At the HSE06, as a correction to r²SCAN+rVV10 level, the (100) surface of Ca2GeO4 [Fd-3m] (atoms: as cut) shows an ionisation energy calculated with HSE06 of 6.77 eV and a HSE06 electron affinity of 2.57 eV. At the r²SCAN+rVV10 level, SnAl₄O₇ [No. 15] shows a bulk modulus K of 120 GPa. At the DFT (r2SCAN) level, Al₃Zr₅ [No. 140] shows an rms group velocity of electrons at the Fermi energy of 2.50 10⁵ m/s, an ω_p (E ∥ a) of 1.73 eV, a plasma energy along the b direction of 1.73 eV and a plasma frequency along the c axis of 3.05 eV. At the a hybrid's calculation of manganese's light (HSE06 ΔSCF on r²SCAN+U's structure, scaled to measurement) level, tetragonal calcium tungsten oxide shows an emission energy E_em of Mn²⁺ of 2.313 eV. At the DFT (r2SCAN) level, Ti2N [P-31m] shows a shear modulus of elasticity of 104 GPa and a tensile modulus of 267 GPa. According to a search for surface states (r²SCAN), scheelite-type dysprosium niobate (remark: 4f levels left out) has a calculated band gap narrowing due to unoccupied surface states of 0.01 eV, a calculated intrusion of filled surface bands into the bulk gap of 0.18 eV and a calculated total extent of surface states into the band gap of 0.18 eV. According to DFT (r2SCAN), PtRh₄Ca₂B₄ [No. 69] has a volume per atom of 13.7 Å^3/atom. According to DFT (r2SCAN), monoclinic zinc diarsenide has a volume per atom of 23.2 Å^3/atom. In experiments on it, the volume is 23.29 Å³/atom (diffraction). According to DFT (r2SCAN), FeCoNi3 [Cmcm] has a shear modulus of elasticity of 98 GPa and a tensile modulus of 254 GPa. At the r²SCAN+rVV10 level, the (100) surface of lanthanum diselenide (LaSe₂) [No. 14] shows a surface energy per unit area of 0.65 J/m2. According to RPBE, the (100) ZnIrTi₆ surface [No. 200] (slab: large) has a RPBE adsorption energy of CO of -2.55 eV. At the DFT (r2SCAN) level, the point defect Sᵢ in WGd₂O₆ [No. 19] shows a binding energy of a single interstitial S atom of -2.50 eV, a V(host + one S atom) − V(host) of 12.6 Å^3 and a net cell magnetic moment change ΔM for one added S atom of 0.00 Bohr magnetons. According to r²SCAN+U, the (011) surface of BaSr7Mn2Ti6O24 [Amm2] (on: cation) has an energy of adsorption of NH₃ at a metal or metalloid ion site of -1.08 eV. At the DFT (r2SCAN) level, VZrSi [No. 129] (remark: the magnetic order is undecided) shows a maximum atomic magnetic moment μ_max of 0.32 Bohr magnetons, a saturation magnetic polarisation J_s of 0.00 T, a magnitude of the spin polarisation of the Fermi-level density of states of 0.00 % and an E(lowest non-FM order) − E(FM) of 0.0 meV per magnetic atom. According to DFT (r2SCAN), the (112) Ga₄Co₂Mn surface [No. 123] (remark: on (112), next to Co and Ga) has a r2SCAN dissociative adsorption energy of NH₃ (adjacent fragments) of -0.97 eV. According to r²SCAN+D4, NbSe2 [P-6m2] has a formation energy from the elements of -1.01 eV per atom.